First-principles data

| compound | symmetry | case | theory | remark | result | experimental value |
|---|---|---|---|---|---|---|
| AuGaSeS | C2 | - | r²SCAN | - | atomic volume 25.2 Å³/atom | - |
| Cs₂NaAlBr₆ | #225 | - | PBEsol | - | compression modulus 19 GPa | - |
| SrBeSbH | #156 | under uniaxial strain of +3% in the [0001] direction | HSE06 | - | softest optical mode frequency at q = 0 (negative if unstable) 115.2 cm^-1 | - |
| Mg₃Zn₃S₂Se₂Te₂ | #1 | - | r2SCANh | doubtful: it includes the strain energy of another functional's geometry | mixing energy relative to Zn₃SSeTe and Mg₃SSeTe in the Cm structure 30.95 meV/atom | - |
| HfPtSi | #189 | - | WC | doubtful: it includes the strain energy of another functional's geometry | total-energy difference E − E_F4̄3m -52.21 meV/atom | - |
| ClF | #14 | pressure: 6 GPa | HSE06+D3 | - | calculated VBM–CBM gap 3.72 eV | - |
| Sc₃SiN | #127 | - | r2SCAN+rVV10 | - | formation energy from the elements -1.30 eV per atom | - |
| HfTi₂S₆ | #148 | using the HfZr₂S₆ cell parameters | HSE06+D3 | - | calculated E_g (direct) 1.655 eV | - |
| K2NiF4-type Ba₂SnO₄ | - | under uniaxial strain of +3% in the [100] direction | PBEsol | - | atomic volume 16.5 Å³/atom | unstrained Ba2SnO4 (I4/mmm): volume 16.17 Å³/atom (diffraction) |
| YSc₂AlN₄ | #166 | pressure: 9 GPa | PBEsol | - | softest optical mode frequency at q = 0 (negative if unstable) 149.4 cm^-1 | - |
| Al₅AsSb₄ | #160 | shear strain of +2.25% between the [0001] and [112̄0] directions | HSE06 | - | average distance from each atom to its closest neighbor 2.600 Å; shortest As–X distance (X in the first shell) 2.471 Å; first-shell As bond distance (max.) 2.588 Å | - |
| KScSe₂ | #166 | - | SevenNet-0+D3(BJ) (machine-learned potential) | - | formation energy from the elements -1.70 eV per atom | - |
| CsNCO | #160 | - | PBEsol | - | compression modulus 14 GPa | - |
| BaAu₂O₄ | #88 | under uniaxial strain of +1.2% in the [001] direction | HSE06 | - | calculated VBM–CBM gap 3.03 eV | - |
| ScAuAg | #107 | under uniaxial strain of -2% in the [110] direction | PET-MAD-S 1.6 (machine-learned potential) | - | atomic volume 18.3 Å³/atom | - |
| PdSb₂ | #58 | - | r²SCAN | - | room-temperature resistivity 18.2 μΩ-cm | PdSb2 (pyrite-type cubic, Pa-3): resistivity 75.9 μΩ cm (single crystal, 300 K, four-probe resistivity) |